First-principles data

| crystal | symmetry | system | measured | method | remark | result |
|---|---|---|---|---|---|---|
| SrAl2S4 | Cccm | - | - | the study of doping limits (r²SCAN, against HSE06's band edges) | - | p-type pinning level E_pin − E_VBM 0.56 eV; upper limit of the Fermi level under n-type doping, measured down from the CBM 0.98 eV |
| Pd₃Te | I4̄ | - | - | DFT-r2SCAN | - | E_form -0.24 eV atom⁻¹ |
| BaNi₃O₇ | R3̄ | - | - | r²SCAN+U | - | elastic shear modulus 42 GPa; modulus of elasticity 110 GPa |
| KMn₄O₈ | I4/m | - | - | DFT-PBEsol | - | volumetric mass density 4.86 g cm⁻³; energy relative to competing phases -9 meV per atom; DOS at the Fermi level 0.26 per eV per atom |
| BaYPd₄Ge₂Si₂ | P4/mmm | - | - | DFT-r2SCAN | - | bulk modulus K 82 GPa |
| ScZrAgGa (110) surface | F4̄3m | - | - | DFT-r2SCAN | - | electron work function 3.98 eV |
| YSc₅ZrC₄Sb₂HF | R3m | - | - | DFT-r2SCAN | - | elastic shear modulus 73 GPa; modulus of elasticity 182 GPa |
| Li₃GeSe₃ | R3̄ | - | - | DFT-HSE06 | - | theoretical bandgap 2.60 eV |
| Mg₂Zr₅Ta₂N₁₀ | R3̄m | - | - | DFT-r2SCAN | - | E_form -1.57 eV atom⁻¹ |
| MgTiO₂ | R3̄m | - | - | DFT-HSE06 | - | theoretical bandgap 1.57 eV |
| Na₂GeO₃ (100) surface | Cmc2₁ | - | - | DFT-PBEsol | - | specific surface energy 0.41 J/m2 |
| Cd₂SF₂ | P4₂/nmc | - | - | r²SCAN+rVV10 | - | E_form -1.79 eV atom⁻¹ |
| Ti₅CN₄ | I4/m | isolated Ga solute atom | - | DFT-r2SCAN | - | heat of solution of gallium on the titanium sublattice 2.26 eV; heat of solution of gallium on the titanium sublattice at the solubility limit 2.26 eV; relaxation volume of Ga on the Ti site 0.6 Å³ |
| LiBa4Lu3H6O6 | Im-3m | - | - | an estimate of Ce³⁺'s light (r²SCAN+U ΔSCF and a learned potential's force constants, scaled to measurement) | - | estimated photon energy of 5d → 4f emission from trivalent cerium 1.62 eV |
| BaLaSb | I4/mmm | - | - | r²SCAN+rVV10 | the magnetic order is undecided | highest magnetic moment on any atom 0.37 μ_B; volume magnetization μ0M 0.08 T; absolute spin polarisation at the Fermi level 38 %; E(lowest non-FM order) − E(FM) 1 meV per magnetic atom |
| Ca₂NBr (0001) surface | R3̄m | - | - | DFT-r2SCAN | may be polar | specific surface energy 1.43 J/m2 |
| TiVO₄(OH) | P2₁/c | - | - | r²SCAN+U+rVV10 | - | volumetric mass density 3.44 g cm⁻³; energy relative to competing phases 38 meV per atom |
| Nb₂SnC | P3̄m1 | - | - | DFT-r2SCAN | - | E_form -0.38 eV atom⁻¹ |
| K₂ZrO₃ | Pnma | - | volume = 18.20 Å³/atom (diffraction) | DFT-r2SCAN | - | volume per atom 17.8 Å³/atom |
| SrZr₃C₂N₂ (011̄8) surface | R3̄m | - | - | DFT-r2SCAN | - | specific surface energy 1.20 J/m2 |
| Mg8Cu9Be4 | P1 | - | - | DFT-PBEsol | - | elastic shear modulus 43 GPa; modulus of elasticity 111 GPa |
| NdTbGaAlO₆ | P1̄ | - | - | DFT-r2SCAN | - | E_form -3.28 eV atom⁻¹ |
| RbSc₃Ru₂Sn | I4/mmm | - | - | DFT-r2SCAN | - | volumetric mass density 5.36 g cm⁻³; energy relative to competing phases 65 meV per atom; cohesive energy (E_coh) 4.60 eV atom⁻¹; DOS at the Fermi level 0.59 per eV per atom |
| Zn7Be24SnTe32 | P-43m | - | - | r²SCANh | - | total magnetic moment per atom 0.00 μB/atom |
| KNa₂Mg₂F₇ | I4/mmm | - | - | DFT-HSE06 | - | theoretical min. direct gap 8.71 eV |
| BiIn₃Te₄ (100) surface | I4/mmm | - | - | r²SCAN+rVV10 | - | electron work function 4.44 eV |
| KGdO₂ | R3̄m | - | - | an estimate of Ce³⁺'s light (r²SCAN+U ΔSCF and a learned potential's force constants, scaled to measurement) | - | estimated photon energy of 5d → 4f emission from trivalent cerium 1.99 eV |
| ZrSnO4 | Cmmm | - | - | DFT-r2SCAN | - | bulk modulus K 209 GPa |
| Ni2SnTe2 | P63/mmc | - | - | DFT-r2SCAN | - | volumetric mass density 7.64 g cm⁻³; energy relative to competing phases -29 meV per atom; cohesive energy (E_coh) 3.67 eV atom⁻¹; DOS at the Fermi level 0.64 per eV per atom |
| Ca₇Cu₈NiO₁₆ | Fmm2 | - | - | DFT-HSE06 | - | volumetric mass density 4.79 g cm⁻³; energy relative to competing phases 53 meV per atom |
| Ta₆Au₅C₄ | R3̄m | - | - | DFT-r2SCAN | - | E_form -0.45 eV atom⁻¹ |
| Nb₇Mo₄ReO₃₂ | P1 | - | - | DD-r²SCANH with spin-orbit coupling | - | theoretical bandgap 1.40 eV |